DFT results

Within DFT (r2SCAN), Mg substituting for Ti in alpha-Ti (P63/mmc) (2.78% Mg) is found to have an electronic density of states near the Fermi level (within about 0.4 eV) of 1.063 states/eV per atom. zinc-blende ZnS (F4̄3m, No. 216) was studied in rSCAN, where its cell volume per atom equals 19 Å³/atom. Experimentally, it has a volume of 20.51 Å³/atom (diffraction).